Within r2SCAN meta-GGA, Zr2RhIrAs2 (Pm) is found to have a bulk modulus of 164 GPa.
Y₄RhPt₃ (Pmm2) was studied in r2SCAN meta-GGA, where its bulk modulus equals 107 GPa.
MgNiPt₄Ga₂ (P4/mmm) was studied in r2SCAN meta-GGA, where its bulk modulus equals 196 GPa.
ThPt₂B₂C (I4/mmm) was studied in r2SCAN meta-GGA, where its bulk modulus equals 230 GPa.
Ti₄MoC₄N (R3̄m) was studied in r2SCAN meta-GGA, where its bulk modulus equals 289 GPa.
Y₃PdPt₂InSn₂ (Amm2) was studied in r2SCAN meta-GGA, where its bulk modulus equals 110 GPa.
Y4N3F (Cmmm) was studied in r2SCAN meta-GGA, where its bulk modulus equals 144 GPa.
Within r2SCAN meta-GGA, vaterite-type gadolinium borate (C2/c) is found to have a bulk modulus of 171 GPa. Experiment gives GdBO3 (monoclinic pseudo-vaterite, C2/c) a bulk modulus of 170 GPa (nanostructure, 300 K, synchrotron powder XRD in diamond anvil cell).
Within r2SCAN meta-GGA, IrPtSi₄ (I4₁/amd) is found to have a bulk modulus of 184 GPa.
Within r2SCAN meta-GGA, Mg6ZrO8 (Fm-3m) is found to have a bulk modulus of 137 GPa.
LaBi₃Ni₄O₁₂ (P1) was studied in r2SCAN+U, where its bulk modulus equals 136 GPa.
Zr5Zn3 (P4/mmm) was studied in r2SCAN meta-GGA, where its bulk modulus equals 106 GPa.